Within PBEsol, the (11-20) surface of WMoN2 in P3m1 (7.3 Å film) is found to have a calculated band gap of 0.0 eV. Within HSE03, beryllium zinc oxide (Be3ZnO4) in #38 is found to have a calculated band gap of 5.2 eV. ordered Si1.5Ge0.5N2O in #1 was studied in PBE, where its calculated band gap equals 4.0 eV. The (110) facet of hafnium titanium niobium nitride (HfTiNbN3) in #107 (4.4 Å film) was studied in RPBE, where its calculated band gap equals 0.0 eV. Within PBE0@PBE, ordered PbAl0.5Ga1.5O4 in #1 is found to have a calculated band gap of 5.6 eV. Within HSE06@PBE, strontium lanthanum oxide (SrLa2O4) in #63 is found to have a calculated band gap of 4.4 eV. beta-trisilicon tetranitride in #176 was studied in HSE06@PBE, where its calculated band gap equals 5.7 eV. In experiments on Si3N4 (amorphous), the band gap is 5.0 eV (approximate value). A sheet of Bi2Te3 in R-3m (2 layers) was studied in HSE06@PBE, where its calculated band gap equals 0.8 eV. As measured, Bi2Te3 (rhombohedral tetradymite, R-3m) has a band gap of 0.14 eV (film, 10 layers, 300 K, ARPES).